Benchmark for NdTl (Pm-3m)

Volume: calculated: DFT-r2SCAN 29.34 Å³/atom; DFT-PBE 29.86 Å³/atom | lab: 28.49 Å³/atom (diffraction)